Calculated properties

Compound	Space group	System	Functional	Remark	Result	experiment
trigonal MgZn₂Se₃	P3m1, trigonal	-	PBEsol	-	elastic constant C13 36.64 GPa; elastic constant C33 102.8 GPa; elastic constant C44 17.72 GPa; Poisson's ratio (Hill average) 0.331; longitudinal speed of sound in a polycrystal 4.367 km/s; transverse speed of sound in a polycrystal 2.197 km/s	-
TaTiVSi6	Fmm2	-	PET-OMAD-S (machine-learned potential)	-	bulk modulus 158 GPa	-
orthorhombic LiAgO₂	Pmna, orthorhombic	keeping the PdAgO₂ lattice	PBEsol	-	calculated band gap 0.26 eV	-
rhombohedral CaZn₃SeTe₃	R3m, rhombohedral	+1.6% equibiaxial strain in (0001)	PBEsol	without LO-TO splitting	top optical phonon 224 cm-1	-
MgCd4O5	I-4	-	PBEsol0+SOC	-	bulk modulus 119 GPa	-
tetragonal NbTi₂InB	P4/mmm, tetragonal	-	PBEsol	-	energy of formation -0.33 eV/atom	-
tetragonal Mg₂HgN₂	I4/mmm, tetragonal	-	PBEsol	-	density of states within about 0.2 eV of the Fermi level 0.227 states/eV per atom	-
LaGa6Al	P4/mmm	-	optB88-vdW	-	calculated band gap 0.00 eV	-
monoclinic CoPtNi₄	P2/m, monoclinic	-	r2SCAN+rVV10	-	density of states within about 0.4 eV of the Fermi level 0.988 states/eV per atom; spin polarisation near the Fermi level -72.11 %; largest spin moment on one atom 2.055 μB	-
monoclinic Ba₂CuAgCd₂S₅	Cm, monoclinic	-	r2SCAN+D4	-	energy of formation -1.29 eV/atom	-
Mg4GeSe5	I4/m	+0.5% biaxial strain in the (001) plane	r2SCAN	-	strain normal to the (001) plane -0.244 %	-
tetragonal NiAuSn	I4/mmm, tetragonal	-1.5% [100] uniaxial strain	r2SCAN	without LO-TO splitting	top optical phonon 200 cm-1	-
Li2AuIn	F-43m	-	HSE06	-	calculated band gap 0.00 eV	-
orthorhombic TaNi₂	Immm, orthorhombic	-	PBEsol	-	density of states within about 0.2 eV of the Fermi level 0.446 states/eV per atom; mean Fermi velocity 4.106 10⁵ m/s; shear modulus (Hill average) 84.86 GPa; Young's modulus (Hill average) 227.3 GPa; Poisson's ratio (Hill average) 0.339; longitudinal speed of sound in a polycrystal 5.192 km/s	-
cubic Na₃Sb	-	+0.5% [001] uniaxial strain	r2SCAN	-	volume 25.8 Å³/atom	unstrained Na3Sb (P63/mmc): volume 29.48 Å³/atom (diffraction)
rhombohedral CaInSeS	R3m, rhombohedral	-	TM	-	density of states within about 0.2 eV of the Fermi level 0.700 states/eV per atom; mean Fermi velocity 2.375 10⁵ m/s	-
BaAl3Si	I4mm	-	PBEsol	-	density of states within about 0.2 eV of the Fermi level 0.372 states/eV per atom; shear modulus (Hill average) 34.87 GPa; Young's modulus (Hill average) 87.54 GPa; elastic constant C11 82.54 GPa; elastic constant C12 38.11 GPa; elastic constant C13 51.49 GPa	-
monoclinic ordered In₀.₂₅Ga₀.₇₅P₀.₅Sb₀.₅	Pm, monoclinic	ε = -4.5% along [100], all other strain components zero	r2SCAN-L	-	density of states within about 0.2 eV of the Fermi level 0.038 states/eV per atom	-
rhombohedral MnHfO₃	R-3, rhombohedral	keeping the MnPtO₃ lattice	SCAN	-	net moment 0.00 μB/atom	-
Zr2NbRuN4	Pmm2	-	PBEsol	-	density of states within about 0.2 eV of the Fermi level 0.595 states/eV per atom; shear modulus (Hill average) 71.47 GPa; Young's modulus (Hill average) 194.6 GPa; Poisson's ratio (Hill average) 0.361; longitudinal speed of sound in a polycrystal 6.448 km/s; transverse speed of sound in a polycrystal 3.005 km/s	-
MnP-type WP	Pnma, orthorhombic	-	PBEsol	-	electron-phonon coupling constant λ 0.430; electrons' mean free path at 300 K 4.933 nm	electron–phonon coupling constant 0.453 (single crystal, by McMillan's formula, McMillan formula)
tetragonal YNbSe₄	I4₁/a, tetragonal	-	TM	doubtful	hole mass (harmonic mean over directions) 0.797 m_e	-
rhombohedral NbAgCo₃Ni	R3m, rhombohedral	-	MACE-MPA-0 (machine-learned potential)	-	volume 12.8 Å³/atom	-
tetragonal CaWO₄	I4₁/a, tetragonal	+0.75% shear, axes [001] and [110]	HSE06	doubtful: the cell may not be fully relaxed	calculated band gap 5.71 eV	-
trigonal GaPbIO₆	P312, trigonal	+1% equibiaxial strain in (0001)	r2SCAN	without LO-TO splitting	top optical phonon 688 cm-1	-
tetragonal CuZnAl₄	I4₁/amd, tetragonal	-	SevenNet-0 (machine-learned potential)	-	energy of formation -0.08 eV/atom	-
PdAuNiSn2	P3m1	+1% biaxial strain in the (10-10) plane	HSE06	-	density of states within about 0.2 eV of the Fermi level 0.268 states/eV per atom; energy relative to the unstrained cell 1.911 meV/atom; mean in-plane stress, positive in tension 1.546 GPa	-
tetragonal ScAuGaAl₄	P4/mmm, tetragonal	-	OFR2	-	density of states within about 0.2 eV of the Fermi level 0.362 states/eV per atom	-
rhombohedral ZnBiAsSe	R3m, rhombohedral	-	optB88-vdW	without LO-TO splitting	top optical phonon 218 cm-1	-
orthorhombic GdScO₃	Pnma, orthorhombic	-3% [001] uniaxial strain	HSE06	-	net moment 1.40 μB/atom	-
tetragonal PbGaAlSe₄	P4/nbm, tetragonal	-	B3LYP	-	bulk modulus 30 GPa	-
orthorhombic KCuS	Cmcm, orthorhombic	-	N12	-	lowest optical phonon at the zone centre (negative if imaginary) 73.01 cm⁻¹	-